| Compound | Symmetry | System | Method | Remark | Result | experimental value |
|---|---|---|---|---|---|---|
| cubic vanadium nitride | - | at a pressure of 8 GPa | r2SCAN-L | - | cell volume per atom 8.5 Å^3/atom | VN (Fm-3m) at ambient pressure: volume = 8.82 Å³/atom (293 K, diffraction) |
| beta-molybdenum digermanide | #139 | biaxially strained by +2.4% in the (100) plane | PET-OMat-S (machine-learned potential) | - | strain-induced change in total energy 15.67 meV atom⁻¹; average in-plane stress (tensile positive) 6.487 GPa | - |
| trigonal vanadium diselenide | #164 | without spin polarization | rev-vdW-DF2 | - | DOS within ~0.4 eV of E_F 0.685 states/eV per atom; total energy referenced to the ferromagnetically initialised calculation 0.76 meV per V atom | - |
| orthorhombic WMoRuNi | #25 | uniaxial [010] strain of -0.8% | r²SCAN | - | cell volume per atom 13.9 Å^3/atom | - |
| Ta3Co7RuAl | P3m1 | - | HSEsol | - | calculated band-gap energy 0.00 eV | - |
| rhombohedral Mg2LuTaO6 | #146 | - | HSE | - | calculated band-gap energy 6.20 eV | - |
| WHfSi3C5 | P3m1 | - | r²SCAN | - | ΔH_f 0.01 eV atom⁻¹ | - |
| tetragonal Hf3Mn2Ag | #123 | - | vdW-DF2 | - | DOS within ~0.2 eV of E_F 0.755 states/eV per atom | - |
| rhombohedral TiIn2AlO6 | #146 | biaxially strained by +1% in the (0001) plane | GGA-PBEsol | - | DOS within ~0.2 eV of E_F 0.365 states/eV per atom; spin polarization near E_F 73.51 %; largest atomic spin magnetic moment 0.498 μB; strain-induced change in total energy 2.161 meV atom⁻¹; average in-plane stress (tensile positive) 3.504 GPa | - |
| monoclinic CoFe3PtNi | #6 | - | GGA-PBEsol | - | cell volume per atom 11.8 Å^3/atom | - |
| tetragonal CdHg4Se5 | #82 | - | vdW-DF2 | - | Hill-averaged shear modulus G_H 10.23 GPa; Young's modulus E in the Hill approximation 27.89 GPa; C11 44.78 GPa; C12 26.62 GPa; C13 30.41 GPa; C33 41.11 GPa | - |
| rhombohedral Zr4N3 | #160 | biaxially strained by +1.6% in the (0001) plane | WC | doubtful: the average over energy may be far from the value at the Fermi level itself, and can even change the other way | DOS within ~0.2 eV of E_F 0.670 states/eV per atom | - |